3C-SiC, pressurized to 15 GPa by GGA-PBEsol => volume 9.7 Å³/atom; vs measured: SiC (F-43m) at ambient pressure: volume 10.35 Å³/atom (diffraction)
Mo1 Ru3 (space group P-6m2, #187) by LDA => volume 13.6 Å³/atom
Li (space group Fm-3m) by GGA-PBE => volume 20.2 Å³/atom; vs measured: volume 21.35 Å³/atom (diffraction)
L12 PtCu3 by GGA-PBE => volume 13.0 Å³/atom
zinc-blende AlP (space group F-43m) by GFN1-xTB (tight binding) => volume 21.5 Å³/atom
MgZnSe2 (space group P3m1) by PET-OMAD-S (machine-learned potential) => volume 24.2 Å³/atom
ZnSiN2 (space group R-3m), -0.8% biaxial strain in the (0001) plane by GGA-PBEsol => volume 8.4 Å³/atom
ThCr2Si2-type BaPd2As2 (space group I4/mmm) by GGA-PBEsol => volume 20.6 Å³/atom
Ge2 La1 Pd2 (space group I4/mmm, #139) by r²SCAN => volume 19.5 Å³/atom
Al1 B2 P3 (space group I-4m2, #119) by GGA-PBEsol => volume 14.2 Å³/atom
HfMoTi2N4 (space group P4mm) by r²SCAN => volume 10.2 Å³/atom
sulvanite Cu3NbSe4 by PET-OMAD-S (machine-learned potential) => volume 21.8 Å³/atom
omeiite (OsAs2) by GGA-PBE => volume 17.5 Å³/atom; vs measured: volume 16.66 Å³/atom (298 K, diffraction)
zinc-blende CdSe (space group F-43m, #216), +1.6% (001) biaxial strain by GGA-PBEsol => volume 28.5 Å³/atom; vs measured: unstrained CdSe (P63mc): volume 28.05 Å³/atom (diffraction)
CrB-type CaSi (space group Cmcm, #63), pressurized to 2 GPa by r²SCAN => volume 22.9 Å³/atom; vs measured: CaSi (Cmcm) at ambient pressure: volume 24.22 Å³/atom (diffraction)
C11b Ti2Pd by r²SCAN => volume 15.9 Å³/atom; vs measured: volume 16.00 Å³/atom (diffraction)